Simulation summary

r²SCAN gives Sn2Au2Ni (space group P-6m2, No. 187) an atomic volume of 19.2 Å^3/atom.

rVV10 gives ordered Zr0.75Ti0.25S2 (space group R-3m, No. 166) (under 2 GPa) an atomic volume of 21.7 Å^3/atom.

GGA-PBEsol predicts that AlRu2Ta (space group I-4m2, No. 119) has an atomic volume of 14.5 Å^3/atom.

GGA-PBEsol predicts that ordered Sr0.5Ca0.5CO3 (space group R-3, No. 148) has an atomic volume of 13.2 Å^3/atom. Experimentally, Sr0.5Ca0.5CO3 (Pmc21) has a volume of 12.24 Å³/atom (diffraction).

HSE gives ordered Ba0.5Sr0.5ZnSi0.75Ge0.25 (space group I4mm, No. 107) an atomic volume of 24.8 Å^3/atom.

GGA-PBEsol predicts that ordered Mg0.4Cd0.6S (space group I-4m2, No. 119) has an atomic volume of 23.8 Å^3/atom.

MACE-MPA-0 (machine-learned potential) gives copper aluminum selenide (CuAlSe2) (space group P42/m, No. 84) (biaxial ε_∥ = +2.25%, (001) plane) an atomic volume of 28.2 Å^3/atom. In the lab, unstrained CuAlSe2 (I-42d) shows a volume of 21.54 Å³/atom (diffraction).

HSE predicts that NiHfP (space group P-6m2, No. 187) (biaxial ε_∥ = +1.2%, (0001) plane) has an atomic volume of 14.5 Å^3/atom.